fluorite titania [No. 225] | GGA-PBE | cell volume per atom 9 A^3/atom [experiment: TiO2 (P42/mnm): volume = 10.38 Å³/atom (diffraction)]
cubic calcium fluoride | BLYP | cell volume per atom 14 A^3/atom [experiment: volume = 13.59 Å³/atom (298 K, diffraction)]